Computed values

rhombohedral germanium telluride | BLYP, Reuss's bound, as under hydrostatic pressure | bulk modulus K: 6 GPa; vs measured: bulk modulus 35 GPa (synchrotron powder XRD in a diamond anvil cell)
witherite (barium carbonate) (space group #62), Pr(Ba) center, optimal growth conditions for forming the defect | r2SCAN with HSE06 band edges (remark: further charges may be stable) | E_form at the VBM (q = +1): -2.91 eV
Ca5P3 (space group Pnma) | r2SCAN+rVV10 | calculated band gap: 0.79 eV
CrMnFeGe (space group #119) | r2SCAN | plasma energy ħω_p: 3.16 eV | vF,rms: 2.97 ×10⁵ m/s | ρλ: 15.9 ×10⁻¹⁶ Ω m² | lowest Drude plasma frequency: 2.75 eV | Drude plasma energy (maximum over directions): 3.35 eV | figure of merit ρλ along the optimal transport axis: 13.2 ×10⁻¹⁶ Ω m²
Na₂Au₂SeS (space group #38) | r2SCAN | zz component of the Au electric-field-gradient tensor in its principal axis system: -53.1 ×10²¹ V/m² | gold electric field gradient (EFG) asymmetry parameter: 0.23 | unsigned quadrupole coupling constant (QCC) of Au: 702 MHz | position of the highest-frequency peak in the gold NQR spectrum: 354 MHz
germanium dioxide (space group #119), T/K = 600 | r2SCAN | κL ∥ a (within one 100 nm grain): 2.6 W m⁻¹ K⁻¹ | lattice thermal conductivity along the b axis within a single 100 nm grain: 2.6 W m⁻¹ K⁻¹ | single-grain lattice thermal conductivity κl (c axis, 100 nm grain): 6.0 W m⁻¹ K⁻¹
Y₃Mg₃Au₂Zn (space group #189) | r2SCAN | zz component of the Au electric-field-gradient tensor in its principal axis system: 18.4 ×10²¹ V/m² | gold electric field gradient (EFG) asymmetry parameter: 0.00 | unsigned quadrupole coupling constant (QCC) of Au: 244 MHz | position of the highest-frequency peak in the gold NQR spectrum: 122 MHz
Hf3IrC (space group Cmcm) | r2SCAN | zz component of the Ir electric-field-gradient tensor in its principal axis system: 32.5 ×10²¹ V/m² | iridium electric field gradient (EFG) asymmetry parameter: 0.66 | unsigned quadrupole coupling constant (QCC) of Ir: 641 MHz | position of the highest-frequency peak in the iridium NQR spectrum: 343 MHz | zz component of the C electric-field-gradient tensor in its principal axis system: -0.26 ×10²¹ V/m²
Hf₂TiIr₂In₃ (space group #38) | r2SCAN | zz component of the Ir electric-field-gradient tensor in its principal axis system: 19.1 ×10²¹ V/m² | iridium electric field gradient (EFG) asymmetry parameter: 0.27 | unsigned quadrupole coupling constant (QCC) of Ir: 376 MHz | position of the highest-frequency peak in the iridium NQR spectrum: 190 MHz
Cu2HgSiSe4 (space group Pmn21) | r2SCAN | zz component of the Hg electric-field-gradient tensor in its principal axis system: 5.23 ×10²¹ V/m² | mercury electric field gradient (EFG) asymmetry parameter: 0.99
amorphous SiO2, I on O's site, mean over sites | HSE06 (remark: this method missed its lab check; a learned potential made the glass; HSE06 spreads holes too much in silica; only 1 of 6 sites gave a value) | 0 → +1 charge transition level above the valence band top, atoms fixed in the relaxed structure of charge state 0: 2.19 eV | Ec − E_vert(0→+1): 5.28 eV | 0 → -1 charge transition level above the valence band top, atoms fixed in the relaxed structure of charge state 0: 6.95 eV | Ec − E_vert(0→-1): 0.53 eV
Ga₅P₃Te₃ (space group #25) | r2SCAN+rVV10 | rms vibrational amplitude of Ga in the a direction at 298 K: 0.098 Å | rms displacement u_rms of Ga along [010] at T = 298 K: 0.094 Å | u_rms,∥c(Ga, 298 K): 0.096 Å | rms vibrational amplitude of P in the a direction at 298 K: 0.086 Å | rms displacement u_rms of P along [010] at T = 298 K: 0.088 Å | u_rms,∥c(P, 298 K): 0.086 Å
Au₂PdAl (space group #63), 197Au Mössbauer spectrum | r2SCAN | QS(Au): -1.40 mm/s | zz component of the Au electric-field-gradient tensor in its principal axis system: -12.6 ×10²¹ V/m² | gold electric field gradient (EFG) asymmetry parameter: 0.52
TiMnNi2Pt2Al2 (space group P-4m2) | r2SCAN | zz component of the Mn electric-field-gradient tensor in its principal axis system: -0.01 ×10²¹ V/m²
Ba₈IrPdAu₂ (space group #10), 193Ir Mössbauer spectrum | r2SCAN | QS(Ir): -0.76 mm/s | zz component of the Ir electric-field-gradient tensor in its principal axis system: -4.87 ×10²¹ V/m² | iridium electric field gradient (EFG) asymmetry parameter: 0.30
eulytite-type Bi₄Ge₃O₁₂(100) with an orthorhombic BaCO₃(101) overlayer | r2SCAN+rVV10 with HSE06 band edges (remark: this method missed its lab check) | CBM of BaCO₃ relative to Bi₄Ge₃O₁₂: 2.18 eV
BaTi₂F₁₀ (space group #15), La(Ba) center, optimal growth conditions for forming the defect | r2SCAN with HSE06 band edges (remark: further charges may be stable; Its formation energy is below zero at every Fermi level, so either the crystal takes up this defect in bulk, or a competing phase that would limit it isn't listed) | E_form at the VBM (q = +1): -4.70 eV | E_form at the VBM (q = 0): -0.16 eV
Ba₃Y₂O₆ (space group #139), Oᵢ center, optimal growth conditions for forming the defect | r2SCAN with HSE06 band edges (remark: further charges may be stable) | E_form at the VBM (q = 0): 0.56 eV
Zr₂PtCu (space group #38) | r2SCAN | (ρλ)_max (worst transport axis): 27.5 ×10⁻¹⁶ Ω m²
BaAl2Ti2O8 (space group P-3), electrons | HSE06 with spin–orbit coupling (remark: The electrons are so heavy that they may hop rather than move in bands, which the calculation assumes) | peak thermoelectric power factor per relaxation time at 300 K: 19 ×10¹⁰ W/(m K² s) | peak thermoelectric power factor per relaxation time at 600 K: 19 ×10¹⁰ W/(m K² s) | peak thermoelectric power factor per relaxation time at 900 K: 16 ×10¹⁰ W/(m K² s)
HfPt6Al (space group P4/mmm) | r2SCAN | zz component of the Hf electric-field-gradient tensor in its principal axis system: 0.58 ×10²¹ V/m² | unsigned quadrupole coupling constant (QCC) of Hf: 47.0 MHz | position of the highest-frequency peak in the hafnium NQR spectrum: 10.1 MHz
NiGeS3 (space group C2/m), holes | HSE06 with spin–orbit coupling | thermopower at 300 K for a doping level of 1e+18 cm⁻³: 594 uV/K | thermopower at 300 K for a doping level of 1e+19 cm⁻³: 396 uV/K | thermopower at 300 K for a doping level of 1e+20 cm⁻³: 204 uV/K | thermopower at 300 K for a doping level of 1e+21 cm⁻³: 44 uV/K
YVS3 (space group Pnma) | r2SCAN with spin–orbit coupling | magnetic anisotropy constant K: 0.030 MJ/m³ | magnetic anisotropy energy (MAE): 0.018 meV per magnetic atom
La3Ir2Ga3 (space group C2/m) | r2SCAN | zz component of the Ir electric-field-gradient tensor in its principal axis system: 51.9 ×10²¹ V/m² | iridium electric field gradient (EFG) asymmetry parameter: 0.46 | unsigned quadrupole coupling constant (QCC) of Ir: 1025 MHz | position of the highest-frequency peak in the iridium NQR spectrum: 530 MHz